Computed values

compound; symmetry; case; method; remark; result; experimental value
NdFeO3; Pnma; -; r2SCAN+U; -; ΔEf -2.8 eV atom⁻¹; formation enthalpy -1358 kJ/mol (298.15 K, solid-state electrochemical cells and DSC)
Dy2Ni2Zn; Cmmm; (010) surface; r2SCAN; -; Ead of F using r²SCAN -2.714 eV; -
NdCo2As2; I4/mmm; -; r2SCAN; -; "ρ 8.29 g/cm3; signed distance to the hull of all other phases (positive above) 65 meV atom⁻¹; density of states at the Fermi energy 0.38 per eV per atom"; -
AlGeSe; R-3m; -; r2SCAN; -; magnetization M 0.0 μB per atom; -
Ti3GaC; Pm-3m; -; PBEsol; -; "ρ 5.36 g/cm3; signed distance to the hull of all other phases (positive above) 39 meV atom⁻¹; density of states at the Fermi energy 0.59 per eV per atom"; -
Gd2RuGa4Sn2; I4/mmm; (001) surface; r2SCAN; -; surface energy σ 0.6 J/m²; -
InAlN2; Pmc21; Be on Al's site; the study of a defect (r2SCAN, against HSE06's band edges, with one trapped carrier's self-interaction removed); -; defect formation energy E_f (EF at midgap, most favorable chemical potentials) 1.84 eV; -
GdV2O4; I41/amd; -; r2SCAN; -; ΔEf -2.9 eV atom⁻¹; -
Cu19Sn16; P1; -; r2SCAN; -; "ρ 8.31 g/cm3; signed distance to the hull of all other phases (positive above) 22 meV atom⁻¹; cohesive energy 3.58 eV atom⁻¹; density of states at the Fermi energy 0.34 per eV per atom"; -
CuZn2AlSe4; I-4; neutral Se vacancy, Se-rich; r2SCAN; -; defect formation enthalpy ΔHf 3.7 eV; -
DyMg2In3; Cmmm; H interstitial; r2SCAN; 4f moments left out; "Eb of one added H atom -0.15 eV; ΔV on adding one H atom 3.0 Å3; change in the cell's net magnetic moment due to a single hydrogen interstitial 0.00 Bohr magnetons"; -
Ta2VC3; C2/m; -; r2SCAN; -; "ρ 11.79 g/cm3; signed distance to the hull of all other phases (positive above) 45 meV atom⁻¹; cohesive energy 7.85 eV atom⁻¹; density of states at the Fermi energy 0.31 per eV per atom"; -